Simulation summary

rock-salt ErS
functional: GGA-PBE
remark: not the ground state
DOS near E_F (about ±0.2 eV): 3.610 states/eV per atom
Fermi-surface average of v_F: 0.606 10⁵ m/s
spin polarization P close to the Fermi level: -94.40 %
Voigt–Reuss–Hill shear modulus: 53.59 GPa
Hill-averaged Young's modulus: 127.5 GPa
c11: 184.2 GPa

Ru5Pt3 (P-6m2), +0.8% biaxial strain in the (0001) plane
functional: PBEsol+SOC
DOS near E_F (about ±0.2 eV): 1.127 states/eV per atom

Si3C2 (Cm), -1.6% uniaxial strain along [010]
functional: GFN1-xTB (tight binding)
DOS near E_F (about ±0.2 eV): 0.211 states/eV per atom
strain energy E_s: 1.610 meV atom⁻¹
uniaxial stress (tension positive): -2.261 GPa

VNbO4 (Cmmm)
functional: GGA-PBE
DOS near E_F (about ±0.2 eV): 0.557 states/eV per atom
spin polarization P close to the Fermi level: 84.31 %
maximum local spin moment: 1.598 μB

ThFe2 (Fd-3m), at 9 GPa
functional: r2SCAN+rVV10
DOS near E_F (about ±0.2 eV): 1.035 states/eV per atom
spin polarization P close to the Fermi level: -48.33 %
maximum local spin moment: 2.289 μB

Al2B2N3As (Amm2)
functional: GGA-PBE
DOS near E_F (about ±0.2 eV): 0.128 states/eV per atom

B20 PtAl, at 12 GPa
functional: rSCAN
remark: doubtful
DOS near E_F (about ±0.2 eV): 0.140 states/eV per atom

Ni6GaSn (P-6m2), +3.6% biaxial strain in the (0001) plane
functional: GGA-PBEsol
remark: doubtful
DOS near E_F (about ±0.2 eV): 0.785 states/eV per atom

AgAlOSe (Pmm2), at 2 GPa
functional: GGA-PBE
remark: doubtful
DOS near E_F (about ±0.2 eV): 0.307 states/eV per atom

VTiCN (R3m), +2.4% uniaxial strain along [0001]
functional: r²SCAN
DOS near E_F (about ±0.2 eV): 0.414 states/eV per atom
Fermi-surface average of v_F: 4.222 10⁵ m/s
strain energy E_s: 7.827 meV atom⁻¹
uniaxial stress (tension positive): 11.97 GPa

ordered Hf0.25Zr0.75C (Pm-3m), -2% uniaxial strain along [111]
functional: WC
DOS near E_F (about ±0.2 eV): 0.134 states/eV per atom

NbHfS4 (P-3m1)
functional: DFT-LDA
DOS near E_F (about ±0.2 eV): 0.400 states/eV per atom

ScCl (R-3m)
functional: rev-vdW-DF2
DOS near E_F (about ±0.2 eV): 1.829 states/eV per atom
Fermi-surface average of v_F: 0.905 10⁵ m/s

δ-MoC, at 10 GPa
functional: GGA-PBEsol
DOS near E_F (about ±0.2 eV): 0.596 states/eV per atom
Fermi-surface average of v_F: 6.221 10⁵ m/s
enthalpy per atom referenced to the NiAs-type polymorph: 132.2 meV atom⁻¹

Pd2GeSi (Pmc21)
functional: rSCAN
DOS near E_F (about ±0.2 eV): 0.268 states/eV per atom

CsCl-type AuCd
functional: DFT-LDA
DOS near E_F (about ±0.2 eV): 0.235 states/eV per atom
Fermi-surface average of v_F: 15.29 10⁵ m/s

ordered Zr0.25Ti0.75Si (Pm)
functional: rSCAN
DOS near E_F (about ±0.2 eV): 0.276 states/eV per atom

Mo4RuCo (R-3m), at 6 GPa
functional: GGA-PBEsol
DOS near E_F (about ±0.2 eV): 1.269 states/eV per atom

La2NP (R-3m), -1.5% biaxial strain in the (0001) plane
functional: GGA-PBE
remark: doubtful
DOS near E_F (about ±0.2 eV): 0.142 states/eV per atom

VNb (P2_1/m)
functional: r²SCAN
DOS near E_F (about ±0.2 eV): 1.469 states/eV per atom
Fermi-surface average of v_F: 3.289 10⁵ m/s

β-Co
functional: DFT-LDA
DOS near E_F (about ±0.2 eV): 1.302 states/eV per atom
Fermi-surface average of v_F: 3.367 10⁵ m/s
Voigt–Reuss–Hill shear modulus: 127.6 GPa
Hill-averaged Young's modulus: 330.9 GPa
c11: 370.1 GPa
c12: 221.7 GPa
experiment: Young's modulus 199.7 GPa (β (fcc), 298 K), C11 225 GPa (298 K), C12 160 GPa (298 K); Co (P63/mmc): shear modulus 76.532 GPa

ZrNbC2 (R-3m)
functional: GGA-PBE
DOS near E_F (about ±0.2 eV): 0.322 states/eV per atom
Fermi-surface average of v_F: 6.244 10⁵ m/s

MoSn2S2Se4 (P-3m1), at 4.5 GPa
functional: rev-vdW-DF2
remark: doubtful
DOS near E_F (about ±0.2 eV): 0.206 states/eV per atom

W2TiGeSi5 (I4mm), +3% biaxial strain in the (001) plane
functional: DFT-LDA
DOS near E_F (about ±0.2 eV): 0.263 states/eV per atom